When InAl₂As₂Sb in P3m1 is calculated with SevenNet-0 (machine-learned potential), the mean atomic volume is 27.7 A^3/atom. In the lab, unstrained GaP (F-43m) shows a volume of 20.24 Å³/atom (diffraction). We ran BLYP on wurtzite gallium monophosphide (+1.5% biaxial strain parallel to (11-20)) and found that its mean atomic volume is 22.5 A^3/atom. We ran r²SCAN+SOC on BiAlO₃ in P4mm (under 10 GPa) and found that its mean atomic volume is 10.4 A^3/atom. When BaSrCu3O5 in Amm2 is calculated with HSE06 hybrid DFT, the mean atomic volume is 14.1 A^3/atom. We ran r²SCAN+SOC on Cu₂PbTe₃ in Imm2 and found that its mean atomic volume is 29.8 A^3/atom. When Al2PBi in I-42d (+1.5% uniaxial strain along [001]) is calculated with DFT (PBEsol), the mean atomic volume is 25.5 A^3/atom. In experiments on Li2O (Fm-3m), the volume is 8.22 Å³/atom (diffraction). When antifluorite dilithium oxide is calculated with HSE06 hybrid DFT, the mean atomic volume is 7.9 A^3/atom. When InGaI6 in C2 is calculated with optB88-vdW, the mean atomic volume is 39.3 A^3/atom. When Ni₂CuAl in Pmmm is calculated with PET-OMAD-S (machine-learned potential), the mean atomic volume is 11.2 A^3/atom. We ran r2SCAN meta-GGA on LiLuNiSn in F-43m (+1% biaxial strain in the (001) plane) and found that its mean atomic volume is 16.8 A^3/atom. When Zn₄SSeTe₂ in Cm (uniaxial strain ε = +1.5% along [010]) is calculated with HSE06 hybrid DFT, the mean atomic volume is 25.3 A^3/atom. When EuMn₂As₂ in P-3m1 is calculated with DFT (PBEsol) (remark: not the ground state), the mean atomic volume is 18.4 A^3/atom. When ThCr2Si2-type BaRu₂As₂ is calculated with rSCAN, the mean atomic volume is 21.5 A^3/atom. We ran r²SCAN+rVV10 on Cu2CdSnS2Te2 in Fmm2 (at 2 GPa) and found that its mean atomic volume is 24.3 A^3/atom. We ran GFN1-xTB (tight binding) on SnSi7 in P3m1 (+1.2% biaxial strain in the (0001) plane) and found that its mean atomic volume is 23.5 A^3/atom. We ran DFT-LDA on Cs2Rb2Au2AsP in Pm and found that its mean atomic volume is 30.5 A^3/atom. When In6PAs3Sb2 in P3m1 is calculated with r2SCAN meta-GGA, the mean atomic volume is 30.2 A^3/atom. We ran vdW-DF3-opt1 on ZnSc₂GeN₄ in I-4 and found that its mean atomic volume is 12.7 A^3/atom. We ran DFT (PBEsol) on GaAl₂BN₄ in I-42m (under 3 GPa) and found that its mean atomic volume is 9.2 A^3/atom. As measured, Pb3O4 (P42/mbc) has a volume of 18.20 Å³/atom (293 K, diffraction). When trilead tetraoxide (Pb₃O₄) in Pbam is calculated with PET-OMat-S (machine-learned potential), the mean atomic volume is 17.8 A^3/atom. When Mg2AuN in R3m is calculated with mBEEF, the mean atomic volume is 14.1 A^3/atom. We ran r2SCAN meta-GGA on Ba₃S₂Se in P-3m1 and found that its mean atomic volume is 34.3 A^3/atom. When ZrVNb₂N₄ in P3m1 is calculated with r2SCAN meta-GGA, the mean atomic volume is 10.5 A^3/atom. We ran r2SCAN meta-GGA on IrCuAl₂ in P6₃mc and found that its mean atomic volume is 14.5 A^3/atom.